DFT results

When cesium potassium lanthanum oxide (CsKLa2O4) in P-6m2 is calculated with vdW-DF-cx, the volume per atom is 19.5 Å³/atom.
We ran mBEEF on TiV2Ru intermetallic in F-43m and found that its volume per atom is 13.7 Å³/atom.
We ran mBEEF on ordered Ba0.75Ca0.25Te in Cmmm (ε_biax = -2% in the (001) plane) and found that its volume per atom is 40.7 Å³/atom.
We ran r2SCAN+rVV10 on ordered Hf0.2Ti0.8S2 in C2/m and found that its volume per atom is 19.9 Å³/atom.
When Ni2AuAg intermetallic in Fm-3m is calculated with LDA, the volume per atom is 13.2 Å³/atom.
When lithium zinc bromide in P-42m is calculated with r2SCAN+D3(BJ), the volume per atom is 26.3 Å³/atom. In the lab, Li2ZnBr4 (Pnma) shows a volume of 24.79 Å³/atom (diffraction).
When Sr8RuIr3 in Pm-3m (+2% uniaxial strain along [111]) is calculated with HISS, the volume per atom is 31.8 Å³/atom.
When ordered Sn0.5Ge0.2Si0.3 in R3m (at a pressure of 2 GPa) is calculated with GFN1-xTB (tight binding), the volume per atom is 26.6 Å³/atom.
When silver sodium tin chloride (AgNaSn2Cl6) in R3 is calculated with r²SCAN, the volume per atom is 29.5 Å³/atom.
We ran GGA-PBEsol on Ga2Al3P4As in Imm2 (ε_biax = -2.4% in the (010) plane) and found that its volume per atom is 20.1 Å³/atom.
We ran r²SCAN on ZrNbCGe in P-3m1 and found that its volume per atom is 15.4 Å³/atom.
When indium gallium phosphide (InGa2P3) in I-4m2 (at a pressure of 2 GPa) is calculated with PET-MAD-S 1.6 (machine-learned potential), the volume per atom is 21.4 Å³/atom.
When copper bismuth sulfide (Cu3BiS4) in I-42m is calculated with r²SCAN, the volume per atom is 20.2 Å³/atom.
When B2AsP in P-4m2 is calculated with HSE06, the volume per atom is 12.5 Å³/atom.
We ran HSE06 on CrPtPdCu in F222 and found that its volume per atom is 14.2 Å³/atom.
We ran B3LYP+SOC on barium yttrium lutetium oxide (Ba4Y3LuO10) in Cm and found that its volume per atom is 18.9 Å³/atom.
We ran GGA-PBEsol on AlInGa2As3Sb in Amm2 (ε_biax = +3% in the (001) plane) and found that its volume per atom is 26.3 Å³/atom.
When MgZnHg2SeTe3 in Pmm2 is calculated with rev-vdW-DF2, the volume per atom is 31.9 Å³/atom.
We ran SCAN+rVV10 on BaSrPt2As2 in P-3m1 and found that its volume per atom is 24.2 Å³/atom.
We ran GGA-PBEsol on AgMgAlTe3 in Cm and found that its volume per atom is 31.1 Å³/atom.
We ran r²SCAN on Ga5N2AsSb2 in R3m and found that its volume per atom is 20.2 Å³/atom.
When AgSc2AsSe2 in I-4m2 is calculated with GGA-PBEsol, the volume per atom is 26.8 Å³/atom.
When osmium tetraphosphide in C2221 is calculated with r²SCAN, the volume per atom is 15.6 Å³/atom.
We ran r²SCAN on RuNi2Ag intermetallic in R-3m and found that its volume per atom is 13.0 Å³/atom.